We ran hybrid DFT (HSE06) on K2As2P [Fmmm] and found that its theoretical energy band gap is 0.99 eV. When Pd2GeO6 [C2/m] is calculated with hybrid DFT (HSE06), the theoretical energy band gap is 2.84 eV. We ran DFT (r2SCAN) on Y3Ag4Si4 [Immm] and found that its theoretical energy band gap is 0.00 eV. When K2Co(SeO3)2 [C2/m] is calculated with hybrid DFT (HSE06), the theoretical energy band gap is 4.86 eV. In the lab, SrTe (Fm-3m) shows a smallest direct gap of 3.6 eV (optical spectroscopy). When CsCl-type SrTe is calculated with hybrid DFT (HSE06), the theoretical energy band gap is 1.06 eV. We ran hybrid DFT (HSE06) on Li2SiSeS2 [Cmc2_1] and found that its theoretical energy band gap is 3.96 eV. We ran DFT (r2SCAN) on VFe6Al5 [C2/m] and found that its theoretical energy band gap is 0.00 eV. We ran r2SCAN+U on Ba3U2NpO9 [P-3m1] and found that its theoretical energy band gap is 0.63 eV. We ran hybrid DFT (HSE06) on Ag4MnCl7 [P1] and found that its theoretical energy band gap is 0.00 eV. When Ba2Cu2US5 [C2/m] is calculated with hybrid DFT (HSE06), the theoretical energy band gap is 1.69 eV. When Rb6NpO6 [R-3] is calculated with hybrid DFT (HSE06), the theoretical energy band gap is 3.48 eV. When K3Ag2HgF9 [C2/m] is calculated with hybrid DFT (HSE06), the theoretical energy band gap is 0.48 eV.